DFT results

Q: What does DFT-r2SCAN give for Ni7Pt4Te (space group I4/mmm, tetragonal)?
A: The formation energy is -0.11 eV per atom.

Q: What does DFT-r2SCAN give for Hf10Ga7 (space group P-31m, trigonal)?
A: The formation energy is -0.49 eV per atom.

As measured, BiTe (P-3m1) has a formation enthalpy of -34 kJ/mol (298 K, EMF of concentration cells).
Q: What does r2SCAN+rVV10 give for tsumoite (bismuth monotelluride)?
A: The formation energy is -0.23 eV per atom.

Task: estimate the DFT-PBEsol result for KZr2TaON3 (space group R3m, rhombohedral).
Answer: formation energy -1.74 eV per atom

Task: estimate the DFT-r2SCAN result for AgCd3O4 (space group Pm-3m, cubic).
Answer: formation energy -0.96 eV per atom

Task: estimate the r2SCAN+U result for CuCoVO4 (space group Cmcm).
Answer: formation energy -1.68 eV per atom

Q: What does DFT-r2SCAN give for vanadium dioxyfluoride (VO2F) (space group Cc, monoclinic)?
A: The formation energy is -2.59 eV per atom.

Task: estimate the r2SCAN+U+rVV10 result for LiTiV2F15 (space group R3c, rhombohedral).
Answer: formation energy -3.04 eV per atom

Task: estimate the DFT-r2SCAN result for TaNbO4 (space group P2_1, monoclinic).
Answer: formation energy -2.82 eV per atom

Q: What does DFT-r2SCAN give for Ag8In3O6 (space group P-3)?
A: The formation energy is -0.82 eV per atom.

Q: What does DFT-r2SCAN give for Ti5Os2O2 (space group P4/mmm)?
A: The formation energy is -1.57 eV per atom.

Task: estimate the DFT-r2SCAN result for Li3Ti6B14 (space group R-3m).
Answer: formation energy -0.91 eV per atom